Calculated properties

1. YNaSe2 (space group R-3m): GGA-PBEsol unit-cell edge length a 4.086 angstrom, cell parameter along the c axis 20.69 angstrom, mass per unit volume 4.494 g/cc, nearest-neighbor distance averaged over all atoms 2.884 angstrom, min. Se–1NN distance 2.845 angstrom, maximum first-shell bond length around selenium 3.003 angstrom [measured: a = 4.118, c = 20.82 Å (α-NaFeO2 type, hexagonal axes)]
2. rutile OsO2, +3% biaxial strain in the (001) plane: GGA-PBEsol unit-cell edge length a 4.588 angstrom, cell parameter along the c axis 3.109 angstrom, mass per unit volume 11.28 g/cc, nearest-neighbor distance averaged over all atoms 1.980 angstrom, min. Os–1NN distance 1.980 angstrom, maximum first-shell bond length around osmium 2.004 angstrom [measured: unstrained OsO2 (P42/mnm): density 11.37 g/cm³ (294.55 K, brown form); unstrained OsO2 (tetragonal, P42/mnm): a = 4.51, c = 3.19 Å]
3. FeSi-type OsSi (space group P213): GGA-PBEsol unit-cell edge length a 4.749 angstrom, mass per unit volume 13.54 g/cc, nearest-neighbor distance averaged over all atoms 2.380 angstrom [measured: a = 4.728 Å (powder), density 13.71 g/cm³ (FeSi type)]
4. tetragonal BaO2 (space group I4/mmm), at 10 GPa: GGA-PBEsol unit-cell edge length a 3.654 angstrom, mass per unit volume 6.457 g/cc, nearest-neighbor distance averaged over all atoms 1.820 angstrom, min. O–1NN distance 1.466 angstrom, maximum first-shell bond length around oxygen 1.466 angstrom, ΔV/V -9.411 % [measured: BaO2 (I4/mmm) at ambient pressure: a = 3.802, c = 6.779 Å (diffraction); BaO2 (tetragonal, I4/mmm) at ambient pressure: density 5.43 g/cm³]